formula  space group  experimental value  theory  bulk elastic modulus [GPa]
post-perovskite CaIrO3  -  bulk modulus = 181 GPa (single crystal, single-crystal compression to 8 GPa)  r2SCAN+D4  183
monoclinic ZrO2  #14  bulk modulus = 210 GPa (ZrO2 type, 7-coordinated)  MS2  179
CaB3O3(OH)5·4H2O  P21/c  -  r2SCAN+D4  33
211 MAX phase Ta2AlC  -  bulk modulus = 251 GPa (MAX phase)  revPBE+D3  214